{"formula": "Mn2Pd4As", "sg": "I4/mmm", "xc": "r2SCAN meta-GGA", "magnetization M [μ_B/atom]": 0.00}
{"formula": "WPtIn4", "sg": "F222", "xc": "r2SCAN with spin-orbit coupling", "valence-band-edge spin splitting calculated with r²SCAN [meV]": 100, "CB-edge spin splitting Δc from r2SCAN [meV]": 70, "valley splitting at the valence band maximum (r2SCAN) [meV]": 100}
{"formula": "orthorhombic HoLuO₃ (holmium lutetium oxide)", "sg": "Pnma", "xc": "r2SCAN meta-GGA", "formation enthalpy [eV per atom]": -3.82}
{"formula": "tetragonal Na-Sr-Pd compound Na₂Sr₂Pd", "sg": "I4/mmm", "xc": "r2SCAN meta-GGA", "width of the transparency window above the lowest plasmon [eV]": 0.00, "hyperbolic bandwidth [eV]": 0.00, "chroma √(a*² + b*²)": 16, "L*": 87, "CIE a*": -2, "yellowness (b*)": 16}
{"formula": "monoclinic Pb₂(BO₃)F", "sg": "Cm", "xc": "r2SCAN meta-GGA", "max. k_t² [%]": 48.1, "maximum longitudinal piezoelectric stress coefficient [C/m²]": 4.75, "maximum thickness-shear electromechanical coupling coefficient k² [%]": 56.8}
{"formula": "CuIn3Ir2S8", "sg": "Imm2", "xc": "HSE06 hybrid DFT", "computed energy band gap [eV]": 1.40}
{"formula": "cubic La-Ga compound La₃Ga", "sg": "Pm3̄m", "xc": "DFT (PBEsol)", "magnetization M [μ_B/atom]": 0.00}
{"formula": "orthorhombic Zn₂(BF₄)As", "sg": "P2₁2₁2₁", "xc": "r2SCAN meta-GGA", "formation enthalpy [eV per atom]": -2.10}
{"formula": "chalcopyrite CdSnP₂", "sg": "I4̄2d", "xc": "r2SCAN+rVV10", "formation enthalpy [eV per atom]": -0.16, "measured": "formation enthalpy = -89.8 kJ/mol, or -0.233 eV/atom"}
{"formula": "tetragonal GeSiO₄", "sg": "I4̄", "xc": "DFT (PBEsol)", "calculated density [g/cc]": 2.96}
{"formula": "La2C3", "sg": "C2/m", "xc": "r2SCAN+rVV10", "formation enthalpy [eV per atom]": -0.30}
{"formula": "delta-TiH2", "sg": "Fm-3m", "xc": "r2SCAN meta-GGA", "mean atomic volume [A^3/atom]": 7.1, "measured": "volume = 7.25 Å³/atom (diffraction)"}
{"formula": "rhombohedral KF₃ (potassium fluoride)", "sg": "R3̄m", "xc": "HSE06 hybrid DFT", "computed energy band gap [eV]": 4.64}
{"formula": "orthorhombic SnCl₂F₂", "sg": "Cmce", "xc": "r2SCAN+rVV10", "highest zone-centre vibrational wavenumber excluding the longitudinal-optical (LO) shift [cm-1]": 521, "dominant Raman peak position (120–400 cm⁻¹ window) [cm-1]": 361, "absolute Raman efficiency of the dominant line in the 120–400 cm⁻¹ window [10⁻⁹ per cm and steradian]": 406.4, "total Raman efficiency S_tot in the 120–400 cm⁻¹ window without LO lines [10⁻⁹ per cm and steradian]": 426.8, "area of the dominant Raman band in the 120–400 cm⁻¹ window normalised to the whole-spectrum area [%]": 55}
{"formula": "La4Zn", "sg": "I4/mmm", "xc": "r2SCAN meta-GGA", "maximum local magnetic moment [Bohr magnetons]": 0.26}
{"formula": "triclinic KNaBe₂F₆ (potassium sodium beryllium fluoride)", "sg": "P1", "xc": "r2SCAN+rVV10", "mean atomic volume [A^3/atom]": 13.5}
{"formula": "tetragonal NaZnAsO₄", "sg": "I4̄", "xc": "DFT (PBEsol)", "calculated density [g/cc]": 3.75}
{"formula": "orthorhombic Mg₃MoN₄ (magnesium molybdenum nitride)", "sg": "Pmn2₁", "xc": "r2SCAN meta-GGA", "mean atomic volume [A^3/atom]": 12.8}
{"formula": "Ca3SiO", "sg": "P63/mmc", "case": "temperature: 300", "xc": "PET-OMat, anharmonic (SCPH), on a structure that the potential relaxed and DFT didn't", "lowest static phonon frequency in the supercell at 300 K (SCPH, machine-learned potential) [cm-1]": -17, "static frequency of the softest cell-doubling mode at 300 K (SCPH, machine-learned potential) [cm-1]": 34, "SCPH anharmonicity parameter σ at T = 300 K with quantum nuclear motion, using a machine-learning interatomic potential": 0.25, "lowest temperature of dynamical stability from SCPH with an MLIP [K]": 740}
{"formula": "orthorhombic AlPS₄", "sg": "P222", "xc": "r2SCAN+D4", "calculated density [g/cc]": 2.02, "formation energy with respect to competing phases [meV per atom]": 20}
{"formula": "tetragonal BaMg₂Sb₂ (barium magnesium antimonide)", "sg": "I4/mmm", "xc": "HSE06 hybrid DFT", "computed energy band gap [eV]": 0.87}
{"formula": "ZnBN", "sg": "R-3m", "xc": "r2SCAN+rVV10", "mean atomic volume [A^3/atom]": 10.9}
{"formula": "orthorhombic HfPtSi (hafnium platinum silicide)", "sg": "Pnma", "xc": "r2SCAN meta-GGA", "hyperbolic bandwidth [eV]": 0.00, "chroma √(a*² + b*²)": 6, "L*": 77, "CIE a*": 1, "yellowness (b*)": 5, "flat-surface absorptance averaged over the solar spectrum [%]": 49}
{"formula": "trigonal Ti-Os compound Ti₂Os", "sg": "P3̄m1", "xc": "r2SCAN meta-GGA", "ħω_p (minimum over directions) [eV]": 3.91, "maximum plasma frequency over all directions [eV]": 4.06, "root-mean-square Fermi speed ⟨v_F²⟩^(1/2) [10⁵ m/s]": 3.18, "ρλ figure of merit [10⁻¹⁶ Ω m²]": 11.6, "best-axis ρλ product [10⁻¹⁶ Ω m²]": 11.2, "highest ρλ among the transport axes [10⁻¹⁶ Ω m²]": 12.4}